formula, space group, system, method, remark, bulk modulus B0 [GPa], measured
MgZnSn4O10, Amm2, -, DFT (r2SCAN), -, 156, -
Lu1 Nb1 O8 Si2, No. 119, -, MACE-MPA-0 (machine-learned potential), -, 198, -
As1 B2 Ga1 Sb2, No. 44, -, PET-OMat-S (machine-learned potential), -, 82, -
elpasolite Rb₂NaYF₆, -, -, DFT (PBE), -, 34, -
Li1 S2 Sc1, No. 166, -, DFT (PBE), -, 55, -
Nb1 Si2 W1, No. 71, at the lattice parameters of TiNbSi₂, PET-OMat-S (machine-learned potential), -, 176, -
Pb1 Si6 Sn1, No. 160, at the lattice parameters of SnGeSi₆, DFT (PBE), -, 84, -
Al5 B2 P7, No. 44, -, PET-OMat-S+D3(BJ) (machine-learned potential), -, 102, -
C2 Ta1 V1, No. 123, -, DFT (PBEsol), -, 328, -
simple cubic Ge, -, -, DFT (PBE), "doubtful: the k-mesh, or the interpolation on it, may be too coarse", 69, "Ge (4-coordinated, Fd-3m): bulk modulus 75 GPa"
Mo2 Ta1 W5, No. 6, -, MACE-MPA-0 (machine-learned potential), -, 343, -
Ge1 S6 Zn4, No. 9, -, MACE-MPA-0 (machine-learned potential), -, 47, -
Ge4 Si3 Ti1, No. 215, -, GFN1-xTB (tight binding), -, 67, -
Al2 As5 Ga5 P2, No. 160, -, MACE-MPA-0 (machine-learned potential), -, 76, -
PbSbS2Br, C2/m, -, r2SCAN+rVV10, -, 33, -
half-Heusler LaPtBi, -, -, DFT (PBE), -, 78, -
Fe2 Ni2 Pd1 Pt3, No. 65, -, SevenNet-0 (machine-learned potential), -, 160, -
cubic perovskite CsPbBr₃, -, -, MACE-MPA-0 (machine-learned potential), -, 21, "CsPbBr3 (orthorhombic perovskite, Pnma): bulk modulus 17.5 GPa (300 K, high-pressure synchrotron powder XRD)"
CuPt-ordered In2PAs, R3m, -, MACE-MPA-0+D3(BJ) (machine-learned potential), -, 65, -
F3 K1 Pd1, No. 221, -, SevenNet-0 (machine-learned potential), -, 63, -
anatase HfO₂, -, -, DFT (PBE), -, 180, "HfO2 (PbCl2 type, Pnma): bulk modulus 340 GPa"
Ni2PdIn3, Cmmm, -, PET-OMat-S (machine-learned potential), -, 101, -
Bi1 Ga1 O3, No. 221, -, optB88-vdW, -, 172, -
TiRhCoAl, P4mm, -, MACE-MPA-0 (machine-learned potential), -, 190, -